compound & symmetry & experiment & theory & result \\
\hline
InVO$_{4}$ (indium vanadate) & P2$_{1}$/m & - & DD-RSH-CAM with spin-orbit coupling & theoretical band gap 3.67 eV \\
HfRe$_{6}$Zn$_{2}$Zr$_{3}$ & P3m1 & - & r2SCAN meta-GGA & theoretical band gap 0.00 eV \\
Ba2LaBiNi2Ru2O12 & R-3 & - & r2SCAN meta-GGA & shear modulus of elasticity 70 GPa; Young's modulus 180 GPa \\
CuMgFeO3 & C2/m & - & r2SCAN+U & E$_{f}$ -1.85 eV per atom \\
CoZnZr$_{3}$ & Pnn2 & - & r2SCAN meta-GGA & volume 18.6 Å³ per atom \\
GeTe (germanium telluride) & R-3m & GeTe (Fm-3m): volume 26.81 Å³/atom (diffraction) & vdW-DF-cx & volume 27.4 Å³ per atom \\
As$_{2}$O$_{6}$Pt & P-31m & - & r2SCAN meta-GGA & volume 10.8 Å³ per atom \\
BaBi$_{2}$Si & P-1 & - & r2SCAN meta-GGA & volume 34.5 Å³ per atom \\
La3Nb2Ge2 & P4/nmm & - & r2SCAN meta-GGA & E$_{f}$ -0.56 eV per atom \\
AlCo$_{3}$Hf$_{2}$ & P6$_{3}$/mmc & - & r2SCAN meta-GGA & shear modulus of elasticity 72 GPa; Young's modulus 188 GPa \\
CrRh$_{4}$ & R-3m & - & r2SCAN meta-GGA & volume 13.6 Å³ per atom \\
InLaNiO$_{6}$Ru & P4/nmm & - & r2SCAN+U & E$_{f}$ -1.80 eV per atom \\